Experiment gives GeO2 (P42/mnm) a thermal conductivity of 52.9 W/(m K) (film, 1100 nm, along c, 300 K, time-domain thermoreflectance).
Q: What does HSE06 give for monoclinic GeO2 (space group P2/m, #10) (temperature: 300)?
A: The phonon thermal conductivity along c at 300 K from Boltzmann transport calculations with the HSE06 hybrid functional is 18.82 W m⁻¹ K⁻¹.

Task: estimate the Ziman's formula (on r2SCAN's electron-phonon coupling, with PBEsol's spin-orbit correction) result for orthorhombic Y3Pd7Au2 (space group Cmmm, #65) (spin-orbit: if heavy).
Answer: phonon-limited TCR at 300 K (r2SCAN, including any SOC correction) 0.354 % per K

Task: estimate the r2SCAN result for orthorhombic CaCuP3 (space group P212121, #19).
Answer: cell volume per atom 19 Å^3/atom

Q: What does r2SCAN give for monoclinic YAsO3 (space group P21/c, #14)?
A: The ρ_calc is 5.27 g/cm^3, the E_hull (compound itself excluded from the hull) is 2 meV/atom and the E_coh is 5.76 eV per atom.

Task: estimate the revTPSS result for ScIr3B (space group Pm-3m).
Answer: net magnetization 0.0 μB per atom

Q: What does r2SCAN give for δ-NiIn(211) surface (without spin polarization)?
A: The WF is 4.5 eV.

Q: What does r2SCAN, with independent particles give for cubic Zr3Re3O (space group Fd-3m, #227)?
A: The 193 nm k value of the film is 2.65, the film RI at 193 nm is 1.42 and the absorber thickness for OD = 3 at λ = 193 nm is 41 nm.

Task: estimate the Boltzmann equation in PET-MAD, on a structure that the potential relaxed and DFT didn't result for trigonal SrCdZnSb2 (space group P3m1, #156) (temperature: 300).
Answer: directionally averaged lattice contribution to the thermal conductivity at 300 K (MLFF + BTE) 1.46 W m⁻¹ K⁻¹, κ_L along the highest-κ_L direction (BTE, MLIP, 300 K) 1.75 W m⁻¹ K⁻¹, lattice thermal conductivity along the least conductive direction at 300 K (BTE, machine-learned potential) 0.88 W m⁻¹ K⁻¹, highest-to-lowest directional ratio of lattice thermal conductivity κ_l at 300 K obtained by solving the BTE with a machine learning potential (MLP) 1.99, direction-averaged LTC in the isotopically pure limit at 300 K (MLP-based phonon BTE) 1.47 W m⁻¹ K⁻¹ and average fractional linewidth Γ/ω at T = 300 K from the phonon BTE with an ML potential 4.41 %

Task: estimate the r2SCAN result for tetragonal Sc5N4F (space group I4/m, #87).
Answer: reflectance difference between polarizations at 555 nm 7 points

Q: What does PBEsol, with HSE06's band energies give for tetragonal CuBTe2 (space group I-42d, #122) (carriers: holes)?
A: The μ_p along the axis of maximum hole mobility, from full matrix elements is 4200 cm2/V·s, the ab-plane hole mobility μ_h for tetragonal, trigonal or hexagonal symmetry is 2900 cm2/V·s, the hole mobility μ_h along the tetragonal, trigonal or hexagonal c axis is 4200 cm2/V·s, the weighted hole mobility μ_w,h is 650 cm2/V·s, the hole momentum relaxation time is 620 fs and the thermopower magnitude at a hole density of 10¹⁸ cm⁻³ from the same model is 290 μV K⁻¹.

Task: estimate the r2SCAN+U result for trigonal AlSiCN (space group P3m1, #156).
Answer: cell volume per atom 10 Å^3/atom

Q: What does r2SCAN+rVV10 give for monoclinic ZnGa3Ge2Te2 (space group C2, #5)?
A: The cell volume per atom is 26 Å^3/atom.